HSE12 gives CrIBr₂ (space group C2, no. 5) (opposite spins on successive (001) layers) a net spin moment of 0.0 Bohr magnetons per atom.
DFT (PBEsol) predicts that antiperovskite SnCa₃O (space group Pm-3m, no. 221) (under biaxial strain of +0.75% in the (110) plane) has a mean atomic volume of 22 Å3/atom. In the lab, unstrained SnCa3O (Pm-3m) shows a volume of 22.59 Å³/atom (diffraction).
DFT (PBEsol) gives Al₄CuCo₂Ru (space group R-3m, no. 166) a computed E_gap of 0.0 eV.
MACE-MPA-0 (machine-learned potential) gives Ta2WMo6 (space group C2/m) (-1% uniaxial strain along [001]) a strain energy of 1.637 meV per atom and a uniaxial stress (tension positive) of -3.218 GPa.
DFT (PBEsol) gives Ag₂KPCl₆ (space group R3, no. 146) an orientationally averaged effective hole mass (harmonic average) of 2.174 m_e.
DFT (PBEsol) gives Al₂In₃PSb₄ (space group C2, no. 5) a mean atomic volume of 30 Å3/atom.
DFT (r2SCAN) gives orthorhombic lanthanum cuprate (under biaxial strain of -1% in the (001) plane) a distance from O to its farthest first-shell neighbor of 2.710 Å and an out-of-plane strain normal to (001) of 1.238 %.
HSE03 gives Ruddlesden-Popper strontium orthotitanate (space group I4/mmm, no. 139) (under uniaxial strain of +3% in the [110] direction) a computed E_gap of 3.1 eV. In the lab, unstrained Sr2TiO4 (I4/mmm) shows a band gap of 3.52 eV (powder, 295 K, diffuse reflectance).
HLE17 predicts that TiMnCl₆ (space group R-3, no. 148) (+2.25% [11-20]/[0001] shear strain) has a net spin moment of 0.6 Bohr magnetons per atom.
DFT (PBEsol) gives Mn2TiS4 (space group Cm) a density of electronic states g(E) within roughly 0.2 eV on either side of the Fermi level of 0.692 states/eV per atom, an electron spin polarization in an energy window around E_F of -20.85 % and a largest on-site spin moment of 1.541 Bohr magnetons.
PBEsol+DMFT gives Pd₂ZrO₆ (space group P-31m, no. 162) a largest screened d-shell local moment in the paramagnetic phase of 0.000 Bohr magnetons and a largest instantaneous d-shell magnetic moment of 1.096 Bohr magnetons.
DFT (PBEsol) predicts that Rh₃TiCa₂ (space group R-3m, no. 166) has a formation energy per atom of -0.5 eV atom⁻¹.
MACE-MPA-0 (machine-learned potential) predicts that cubic cesium lead chloride (under biaxial strain of -3% in the (001) plane) (remark: without LO-TO splitting) has a highest-frequency Γ mode without LO–TO splitting of 155 cm⁻¹.
WC gives V4Co5Sb5 (space group I-4) (+2% biaxial strain in the (100) plane, other dimensions held) (remark: doubtful) an orientationally averaged effective hole mass (harmonic average) of 1.687 m_e.
SevenNet-l3i5 (machine-learned potential) predicts that RhSrBaH₅ (space group Imm2, no. 44) has a mean atomic volume of 15 Å3/atom.
hybrid DFT (HSE06) predicts that GaCo₂Fe (space group P4/mmm, no. 123) has a density of electronic states g(E) within roughly 0.2 eV on either side of the Fermi level of 0.254 states/eV per atom, an electron spin polarization in an energy window around E_F of -7.81 % and a largest on-site spin moment of 3.155 Bohr magnetons.
hybrid DFT (HSE06) predicts that BaSrSnO4 (space group Cmcm) has a computed E_gap of 4.5 eV.
optPBE-vdW predicts that CuRh₅ (space group P-3m1, no. 164) has a formation energy per atom of 0.0 eV atom⁻¹.
DFT (r2SCAN) gives Mn3Co4Ga (space group Cmmm) a crystallographic density D_x of 8.455 g/cm^3 and an average nearest-neighbor distance of 2.462 Å.
PET-OMat-S (machine-learned potential) gives Pb₃Ru₂La₃ (space group C2/m, no. 12) a G_VRH of 27.52 GPa, a Hill Young's modulus E_H of 71.94 GPa, a Poisson's ratio from the Hill-averaged bulk and shear moduli of 0.307, a polycrystalline longitudinal sound velocity of 3.240 km s⁻¹, a S-wave velocity of the polycrystalline material of 1.710 km s⁻¹ and a Debye temperature from elastic constants of 188.9 K.
DFT (r2SCAN) gives bismuth oxyselenide (Bi₂O₂Se) (space group I4/mmm, no. 139) an orientationally averaged effective hole mass (harmonic average) of 0.513 m_e. In experiments on it, the hole mass is 0.3 m_e (single crystal, transverse, ARPES).
HSE06+D3(BJ) gives Ag₂TeCl₆ (space group R-3, no. 148) (R-3-ordered, unlike-pair fraction 33%) (remark: doubtful: it includes the strain energy of another functional's geometry) an E_rel (reference: R-3 ordering, 67% unlike pairs) of 15.05 meV per atom.
DFT (PBEsol) gives Ni₃PdTi₂HfP₄ (space group Pm, no. 6) a density of electronic states g(E) within roughly 0.4 eV on either side of the Fermi level of 0.378 states/eV per atom, a G_VRH of 87.48 GPa, a Hill Young's modulus E_H of 225.2 GPa, a Poisson's ratio from the Hill-averaged bulk and shear moduli of 0.287, a polycrystalline longitudinal sound velocity of 6.290 km s⁻¹ and a S-wave velocity of the polycrystalline material of 3.439 km s⁻¹.
DFT (LDA) gives ScAg2O4 (space group I41/a) (+1.5% uniaxial strain along [001]) (remark: doubtful: the average over energy may be far from the value at the Fermi level itself, and can even change the other way) a density of electronic states g(E) within roughly 0.4 eV on either side of the Fermi level of 0.516 states/eV per atom.